{"formula": "orthorhombic CrFeIr2", "sg": "Pmm2, No. 25", "case": "1/1 superlattice", "xc": "SevenNet-0 (machine-learned potential)", "Debye temperature from elastic constants [K]": 289.0}
{"formula": "C15 NbCo2", "xc": "PBEsol+SOC", "average DOS within approximately ±0.4 eV of the Fermi level [states/eV per atom]": 1.542}
{"formula": "tetragonal CaCoSn", "sg": "P4/nmm, No. 129", "xc": "DFT (PBEsol)", "average DOS within approximately ±0.4 eV of the Fermi level [states/eV per atom]": 0.813, "spin polarization P close to the Fermi level [%]": 4.36, "maximum site-projected spin moment [Bohr magnetons]": 0.582}
{"formula": "tetragonal CuAgCd10", "sg": "P4/mmm, No. 123", "case": "1/1 superlattice", "xc": "DFT (r2SCAN)", "density [g/cm3]": 8.847, "average distance from each atom to its closest neighbor [Å]": 2.979, "lattice parameter a [Å]": 3.098, "lattice parameter c [Å]": 25.33, "average distance d_avg from Ag to the 12 nearest atoms [Å]": 3.008, "average distance d_avg from Cu to the 12 nearest atoms [Å]": 2.871}
{"formula": "cubic MnTe", "sg": "Fm-3m, No. 225", "xc": "hybrid DFT (HSE06)", "remark": "not the ground state", "computed VBM–CBM gap [eV]": 0.00, "measured": "MnTe (P63/mmc): band gap = 1.27 eV"}
{"formula": "cubic SrTiO3", "sg": "Pm-3m", "xc": "hybrid DFT (HSE06)", "median energy of optical excitations [eV]": 8.632}
{"formula": "monoclinic OsRuN4", "sg": "P2/m, No. 10", "case": "1/1 superlattice", "xc": "LAK", "remark": "doubtful: it includes the strain energy of another functional's geometry", "formation enthalpy [eV atom⁻¹]": 0.36}
{"formula": "scheelite-type CaMoO4", "sg": "I41/a, No. 88", "xc": "BLYP", "directionally averaged hole effective mass (harmonic mean) [m0]": 2.221}
{"formula": "tetragonal Fe2MnPt2Ni", "sg": "P4mm, No. 99", "xc": "hybrid DFT (HSE06)", "remark": "not the ground state", "computed VBM–CBM gap [eV]": 0.00}
{"formula": "Zn2Sn2Ge2P2BiAs", "sg": "P1", "case": "1 + 1 superlattice", "xc": "HISS", "remark": "doubtful", "computed VBM–CBM gap [eV]": 0.46}
{"formula": "orthorhombic SrAuZn", "sg": "Pnma, No. 62", "xc": "DFT (r2SCAN)", "lattice parameter a [Å]": 7.718, "unit cell dimension b [Å]": 4.658, "lattice parameter c [Å]": 7.897, "density [g/cm3]": 8.188, "average distance from each atom to its closest neighbor [Å]": 2.870, "average distance d_avg from Sr to the 16 nearest atoms [Å]": 3.490}
{"formula": "Mg2YAg", "sg": "F-43m", "xc": "DFT (r2SCAN)", "formation enthalpy [eV atom⁻¹]": -0.19}
{"formula": "rhombohedral ordered Pd3Al0.5In0.5", "sg": "R-3m, No. 166", "case": "2/2 superlattice", "xc": "DFT (PBEsol)", "Debye temperature from elastic constants [K]": 298.7}
{"formula": "rhombohedral Nb2GaC", "sg": "R3m, No. 160", "xc": "DFT (r2SCAN)", "formation enthalpy [eV atom⁻¹]": -0.64}
{"formula": "hexagonal FrZnAs", "sg": "P-6m2, No. 187", "xc": "r2SCAN+SOC", "computed VBM–CBM gap [eV]": 0.36}
{"formula": "monoclinic Zn2Cd2S2SeTe", "sg": "C2, No. 5", "case": "1/1 superlattice", "xc": "mTASK", "median energy of optical excitations [eV]": 7.046}
{"formula": "Ca2Ag3Ga", "sg": "R-3m", "xc": "hybrid DFT (HSE06)", "remark": "doubtful: it includes the strain energy of another functional's geometry", "formation enthalpy [eV atom⁻¹]": -0.29}
{"formula": "tetragonal MnRu2Sb", "sg": "P4/mmm, No. 123", "xc": "DFT (PBEsol)", "volume per atom [Å³ per atom]": 14.7}
{"formula": "Ti3Sn", "sg": "Pm-3n", "xc": "r2SCAN+rVV10", "formation enthalpy [eV atom⁻¹]": -0.35}
{"formula": "K2BiSbS2Te2", "sg": "P21/m", "case": "2 + 2 superlattice", "xc": "DFT (r2SCAN)", "computed VBM–CBM gap [eV]": 1.16}
{"formula": "cubic MnRhCoGa", "sg": "F-43m, No. 216", "xc": "SevenNet-l3i5 (machine-learned potential)", "B0 [GPa]": 155}
{"formula": "epsilon-TiO", "xc": "DFT (r2SCAN)", "lattice parameter a [Å]": 4.988, "lattice parameter c [Å]": 2.875, "density [g/cm3]": 5.136, "average distance from each atom to its closest neighbor [Å]": 2.012, "average distance d_avg from O to the 5 nearest atoms [Å]": 2.075, "measured": "a = 4.994, c = 2.877 Å (single crystal, X-ray diffraction); TiO (phase not stated): density = 4.888 g/cm³ (298 K)"}
{"formula": "orthorhombic SnPbSb2O4ICl", "sg": "Amm2, No. 38", "case": "1/1 superlattice", "xc": "DFT (PBEsol)", "remark": "doubtful: it relaxed to a cell whose proportions differ from the given one's by over 8%", "directionally averaged hole effective mass (harmonic mean) [m0]": 1.027, "Voigt–Reuss–Hill shear modulus [GPa]": 22.93, "modulus of elasticity (Hill average) [GPa]": 57.46, "maximum zone-centre vibrational frequency of the computational cell [cm⁻¹]": 528.1, "Hill-averaged Poisson ratio": 0.253, "polycrystalline P-wave velocity [km s⁻¹]": 3.227}
{"formula": "orthorhombic AgSb", "sg": "Pmma, No. 51", "xc": "DFT (r2SCAN)", "density [g/cm3]": 8.351, "average distance from each atom to its closest neighbor [Å]": 2.933, "lattice parameter a [Å]": 5.925, "unit cell dimension b [Å]": 3.977, "lattice parameter c [Å]": 7.750, "average distance d_avg from Sb to the 12 nearest atoms [Å]": 3.396}
{"formula": "orthorhombic MnFeCoGa", "sg": "Pmm2, No. 25", "case": "2/2 superlattice", "xc": "PET-OMat-S (machine-learned potential)", "B0 [GPa]": 145}
{"formula": "tetragonal Sr2Cu2AlGaN2", "sg": "P4mm, No. 99", "case": "1/1 superlattice", "xc": "hybrid DFT (HSE06)", "computed VBM–CBM gap [eV]": 0.00}
{"formula": "NaLiTa2O6", "sg": "R3", "case": "1 + 1 superlattice", "xc": "DFT (r2SCAN)", "CBM effective mass [m0]": 0.96}
{"formula": "orthorhombic MgLa2CN", "sg": "Cmme, No. 67", "case": "2/2 superlattice", "xc": "PET-OMAD-S (machine-learned potential)", "Voigt–Reuss–Hill shear modulus [GPa]": 35.44, "modulus of elasticity (Hill average) [GPa]": 90.99, "Hill-averaged Poisson ratio": 0.284, "polycrystalline P-wave velocity [km s⁻¹]": 4.663, "shear sound speed (polycrystalline) [km s⁻¹]": 2.562, "Debye temperature from elastic constants [K]": 312.3}
{"formula": "monoclinic CuAgAs2S2", "sg": "P21/c, No. 14", "case": "2/2 superlattice", "xc": "SG4", "volume per atom [Å³ per atom]": 20.5}
{"formula": "beta-MoGe2", "sg": "I4/mmm, No. 139", "xc": "DFT (r2SCAN)", "density [g/cm3]": 8.872, "average distance from each atom to its closest neighbor [Å]": 2.665, "lattice parameter a [Å]": 3.320, "lattice parameter c [Å]": 8.192, "average distance d_avg from Mo to the 10 nearest atoms [Å]": 2.711, "measured": "density = 8.91 g/cm³ (β, MoSi2 type, calculated from X-ray cell), a = 3.313, c = 8.195 Å (β, X-ray diffraction)"}
{"formula": "orthorhombic PtAuAl", "sg": "Cmme, No. 67", "case": "2/2 superlattice", "xc": "DFT (PBEsol)", "average DOS within approximately ±0.4 eV of the Fermi level [states/eV per atom]": 0.276}
{"formula": "rhombohedral V3Mo3Sn2", "sg": "R32, No. 155", "case": "1/1 superlattice", "xc": "DFT (PBEsol)", "formation enthalpy [eV atom⁻¹]": -0.13}